First-principles data

trigonal ordered InSe₀.₇₅S₀.₂₅ (P3m1)
functional: SevenNet-0+D3(BJ) (machine-learned potential)
incompressibility: 34 GPa

monoclinic ordered Sn₀.₂₅Si₀.₇₅O₂ (P2/m)
functional: DFT (r2SCAN)
cell volume per atom: 8.8 Å³/atom

tetragonal ordered Cs₀.₅Rb₀.₅SnI₃ (P4/mmm)
functional: hybrid DFT (HSE06)
theoretical E_gap: 1.00 eV
experiment: Cs0.5Rb0.5SnI3 (alloy, Pnma): band gap = 1.5 eV (film, photoluminescence peak)

orthorhombic Ag₂Cu₇NiPt₂ (Pmm2), +2% equibiaxial strain in (001)
functional: EAM (force field)
strain energy: 2.566 meV/atom
average in-plane stress (tensile positive): 1.507 GPa

cubic Nb (Im3̄m)
functional: DFT (r2SCAN)
incompressibility: 177 GPa
experiment: bulk modulus = 171 GPa (isothermal, K' fixed at ultrasonic value, high-pressure X-ray diffraction)

gamma-GeMg₂O₄, -1% equibiaxial strain in (110)
functional: DFT (PBEsol)
strain energy: 2.316 meV/atom
average in-plane stress (tensile positive): -3.590 GPa

MgGeO2 (P4mm)
functional: DFT (r2SCAN)
remark: doubtful
reciprocal of the direction-averaged inverse hole effective mass: 1.606 m_0

monoclinic Al₂Ba₃HfO₈ (Cm)
functional: SevenNet-0 (machine-learned potential)
lowest zone-center optical phonon frequency (negative if imaginary): -61.80 1/cm

orthorhombic ordered InSe₀.₁₂₅S₀.₁₂₅Te₀.₇₅ (Cmm2), pressurized to 4.5 GPa
functional: r2SCAN+rVV10
theoretical E_gap: 0.00 eV

hexagonal La2O3 (P-3m1), -3% biaxial strain in the (11-20) plane
functional: MACE-MPA-0 (machine-learned potential)
strain energy: 12.88 meV/atom
average in-plane stress (tensile positive): -4.295 GPa

monoclinic ordered Ga₀.₈Al₀.₂As₀.₂Sb₀.₈ (Cm)
functional: DFT (LDA)
remark: doubtful: the gap is so narrow that the bands may be inverted
reciprocal of the direction-averaged inverse hole effective mass: 0.049 m_0

orthorhombic ordered Hf₀.₅Ti₀.₅O₂ (Pmmn)
functional: DFT (LDA)
remark: doubtful: it includes the strain energy of another functional's geometry
enthalpy of formation: -3.51 eV per atom
experiment: HfTiO4 (orthorhombic alpha-PbO2 type, disordered, Pbcn): formation enthalpy = -2034 kJ/mol (powder, 298 K, oxide-melt solution calorimetry with tabulated oxide enthalpies)

MoSi2-type AlAu₂
functional: DFT (PBEsol)
DOS near E_F (about ±0.2 eV): 0.240 states/eV per atom
mean carrier speed at the Fermi energy: 11.54 10⁵ m/s
intraband plasma frequency ω_p (isotropic average): 7.443 eV
in-plane Drude plasma frequency: 7.909 eV
Drude plasma energy ħω_p along the c axis: 6.410 eV
⟨ρλ⟩ (orientational average): 10.93 10⁻¹⁶ Ω m²

α-N₄Si₃ (P31c), -1.5% equibiaxial strain in (0001)
functional: HSE06@PBE
theoretical lowest direct bandgap: 6.488 eV
experiment: unstrained N4Si3 (P31c): optical gap = 5.6 eV (powder, diffuse reflectance edge)

tetragonal CaCl₂Cs₂H₂ (P4/mmm), cell parameters taken from Rb₂CaH₂Cl₂
functional: r2SCAN+D3(BJ)
reciprocal of the direction-averaged inverse hole effective mass: 2.691 m_0

hexagonal MoReS₂Te₂ (P6̄m2)
functional: DFT (LDA)
cell volume per atom: 19.7 Å³/atom